{"compound": "orthorhombic Sr2HfTiO6", "space_group": "Amm2, No. 38", "system": "-1.6% biaxial strain in the (001) plane", "method": "MACE-MPA-0+D3(BJ) (machine-learned potential)", "average volume per atom [A^3/atom]": 12.9}
{"compound": "CuZnAlAs2", "space_group": "Pmmm", "method": "PBE", "average volume per atom [A^3/atom]": 20.2}
{"compound": "tetragonal Zn2SSe", "space_group": "P-4m2, No. 115", "system": "+2.4% uniaxial strain along [001]", "method": "Stillinger-Weber (force field)", "average volume per atom [A^3/atom]": 21.6}
{"compound": "orthorhombic BaHfTi2O7", "space_group": "Imma, No. 74", "method": "r2SCAN", "average volume per atom [A^3/atom]": 12.3}
{"compound": "tetragonal SrNiSnH", "space_group": "P4/nmm, No. 129", "system": "-1.2% biaxial strain in the (100) plane", "method": "PET-OMat-S (machine-learned potential)", "average volume per atom [A^3/atom]": 19.6}
{"compound": "tetragonal MoAl2", "space_group": "P4/mmm, No. 123", "system": "+0.75% biaxial strain in the (001) plane", "method": "r2SCAN", "average volume per atom [A^3/atom]": 19.2}
{"compound": "tetragonal ZrNbC2", "space_group": "P4/mmm, No. 123", "method": "revTPSS", "average volume per atom [A^3/atom]": 12.0}
{"compound": "monoclinic BiSb3Te6", "space_group": "Pm, No. 6", "method": "PET-OMat-S+D3(BJ) (machine-learned potential)", "average volume per atom [A^3/atom]": 32.5}
{"compound": "Pb2BiVO6", "space_group": "P4/mmm", "method": "MACE-MPA-0 (machine-learned potential)", "remark": "not the ground state", "average volume per atom [A^3/atom]": 14.8, "observed": "Pb2BiVO6 (Pc): volume = 16.36 Å³/atom (diffraction)"}
{"compound": "cubic Pb2TiSnO6", "space_group": "Fm-3m, No. 225", "method": "PBE+U", "average volume per atom [A^3/atom]": 13.3}
{"compound": "monoclinic Ga4PAs3", "space_group": "Pm, No. 6", "system": "at 1 GPa", "method": "PET-OMAD-S+D3(BJ) (machine-learned potential)", "average volume per atom [A^3/atom]": 21.1}
{"compound": "cubic Li2GaAlGe2", "space_group": "F-43m, No. 216", "method": "PET-OMat-S (machine-learned potential)", "average volume per atom [A^3/atom]": 18.2}
{"compound": "cubic Ba2BiTaO6", "system": "-0.5% biaxial strain in the (110) plane", "method": "PBEsol", "average volume per atom [A^3/atom]": 15.8}
{"compound": "orthorhombic BiSeCl", "space_group": "Pnma, No. 62", "method": "LDA", "average volume per atom [A^3/atom]": 25.4}
{"compound": "Ta2Mo2SeTe7", "space_group": "Pm", "method": "rVV10", "average volume per atom [A^3/atom]": 26.5}
{"compound": "Heusler AuAgZn2", "system": "+0.8% biaxial strain in the (001) plane", "method": "PBEsol", "average volume per atom [A^3/atom]": 15.1, "observed": "unstrained AuAgZn2 (Fm-3m): volume = 15.60 Å³/atom (diffraction)"}
{"compound": "PdCuSn8", "space_group": "C222", "system": "+1.2% uniaxial strain along [100]", "method": "MACE-MPA-0 (machine-learned potential)", "average volume per atom [A^3/atom]": 24.7}
{"compound": "cubic NiCu2", "space_group": "Fm-3m, No. 225", "method": "AM05", "average volume per atom [A^3/atom]": 13.0}
{"compound": "KLaHf2O6", "space_group": "Amm2", "method": "PW91", "average volume per atom [A^3/atom]": 14.1}
{"compound": "CuAsTe2", "space_group": "R-3m", "method": "SevenNet-0 (machine-learned potential)", "average volume per atom [A^3/atom]": 23.4}
{"compound": "tetragonal La2BiScO6", "space_group": "P4/mmm, No. 123", "method": "PET-OMat-S (machine-learned potential)", "average volume per atom [A^3/atom]": 15.6}
{"compound": "hexagonal RuIr", "space_group": "P-6m2, No. 187", "method": "PBEsol", "average volume per atom [A^3/atom]": 13.7}
{"compound": "tetragonal TaNbCo6", "space_group": "P4/mmm, No. 123", "system": "+2.4% biaxial strain in the (100) plane", "method": "PBE", "average volume per atom [A^3/atom]": 12.3}
{"compound": "SrTiO2Se", "space_group": "Pmm2", "system": "at 5 GPa", "method": "PET-OMat-S (machine-learned potential)", "average volume per atom [A^3/atom]": 17.0}
{"compound": "trigonal NbMoS3Se", "space_group": "P3m1, No. 156", "system": "+2.4% biaxial strain in the (10-10) plane", "method": "rev-vdW-DF2", "average volume per atom [A^3/atom]": 19.9}
{"compound": "orthorhombic HfGeSi2O8", "space_group": "Imm2, No. 44", "system": "at 20 GPa", "method": "vdW-DF-cx", "average volume per atom [A^3/atom]": 8.8}
{"compound": "diopside (CaMgSi2O6)", "method": "PET-OMat-S (machine-learned potential)", "average volume per atom [A^3/atom]": 11.4, "observed": "volume = 10.98 Å³/atom (diffraction)"}
{"compound": "rhombohedral ZnGeN2", "space_group": "R3m, No. 160", "system": "-1.6% biaxial strain in the (0001) plane", "method": "PW91", "average volume per atom [A^3/atom]": 11.8, "observed": "unstrained ZnGeN2 (Pna21): volume = 11.40 Å³/atom (diffraction)"}
{"compound": "Ga4AlP2Sb3", "space_group": "R3m", "method": "PET-OMat-S (machine-learned potential)", "average volume per atom [A^3/atom]": 26.4}
{"compound": "hexagonal HfMoN2", "space_group": "P-6m2, No. 187", "method": "MACE-MPA-0 (machine-learned potential)", "remark": "doubtful: it relaxed to a cell whose proportions differ from the given one's by over 8%", "average volume per atom [A^3/atom]": 10.9}
{"compound": "rhombohedral GaAl3S6", "space_group": "R3, No. 146", "system": "+1.6% biaxial strain in the (0001) plane", "method": "PET-OMat-S (machine-learned potential)", "average volume per atom [A^3/atom]": 18.2}
{"compound": "GeSc2TiO6", "space_group": "R3", "system": "+1% biaxial strain in the (0001) plane", "method": "LDA", "average volume per atom [A^3/atom]": 11.4}